Computed values

Rh₂CuGa (Fm3̄m); r2SCAN meta-GGA; formation energy -0.41 eV per atom
Al₂GaBAs₄ (Pmm2); r²SCAN+rVV10; CBM effective mass 0.21 m₀
CuAu-type InMg; TPSS; mean atomic volume 22.9 Å³/atom [expt.: volume 23.03 Å³/atom (diffraction)]
BaHfN₂ (I4̄2d); SevenNet-0+D3(BJ) (machine-learned potential) (remark: without LO-TO splitting); maximum zone-center phonon frequency (no LO-TO splitting) 784 cm^-1
KSnFI₂ (P2₁/m); SevenNet-l3i5+D3(BJ) (machine-learned potential) (remark: doubtful: it relaxed to a cell whose proportions differ from the given one's by over 8%); formation energy -1.68 eV per atom
K₂BeGeCl₆ (R3); AM05; formation energy -1.42 eV per atom
PbCdSn₂Se₄ (C2/m), +3% biaxial strain in the (010) plane; HSE06 hybrid DFT; computed energy band gap 0.63 eV
RbPS2 (Cc); DFT (PBEsol); mean atomic volume 30.0 Å³/atom
BaMgO2 (P4/nmm), at 8 GPa; HSE06 hybrid DFT; computed energy band gap 4.27 eV
KNaTiF₆ (P312), +3% biaxial strain in the (10-10) plane, other dimensions held; r2SCAN meta-GGA; static dielectric constant κ 5.7
Mo3In (Pm-3n); DFT (PBEsol); νH 0.306; longitudinal wave velocity of the polycrystalline aggregate 5.936 km s⁻¹; speed of sound (shear waves, polycrystal) 3.136 km s⁻¹; θD from the mean sound velocity 412.4 K
Sc₄Ga₃N₇ (R3m); DFT (PBEsol); B0 217 GPa
TiCu₃Ga₄ (P4/mmm); rVV10; DOS within ~0.2 eV of EF 0.524 states/eV per atom
CuAl2-type AgIn₂; HISS; DOS within ~0.2 eV of EF 0.306 states/eV per atom
ordered Cs₀.₅K₀.₅CdAs (P4mm); WC; mean atomic volume 28.8 Å³/atom
LaSc₂Zn (P4mm); N12; DOS within ~0.2 eV of EF 1.468 states/eV per atom; mean carrier speed at the Fermi energy 1.875 10⁵ m/s
CoPt₂Ni (C2/m); HSE06 hybrid DFT; magnetic moment 0.84 μ_B/atom
PtSSe (P3m1), at 4 GPa; rVV10; mean atomic volume 18.9 Å³/atom
Pb3SnSeTe3 (P4/mmm); GFN1-xTB (tight binding) (remark: without LO-TO splitting); maximum zone-center phonon frequency (no LO-TO splitting) 175 cm^-1
ordered Cs₀.₂₅K₀.₂₅Rb₀.₅LiTe (I4mm), +0.75% biaxial strain in the (001) plane; DFT (PBEsol); lowest q = 0 optical phonon frequency ν_opt (minus sign if imaginary) 53.13 cm^-1; average high-frequency dielectric constant 4.658; long-wavelength index of refraction (isotropic average) 2.158; birefringence n∥ − n⊥ relative to the optic axis -0.090
Sr₂TaNbO₇ (Cm); DFT (PBEsol); average high-frequency dielectric constant 3.390; long-wavelength index of refraction (isotropic average) 1.841
Hf₂TiAlC₄ (Pmmm); PET-OMAD-S (machine-learned potential); formation energy -0.51 eV per atom
NbAlW₁₀ (P1̄); HSE06 hybrid DFT; computed energy band gap 0.00 eV
V₃Se₂ (I4/mmm); HSEsol; DOS within ~0.2 eV of EF 0.379 states/eV per atom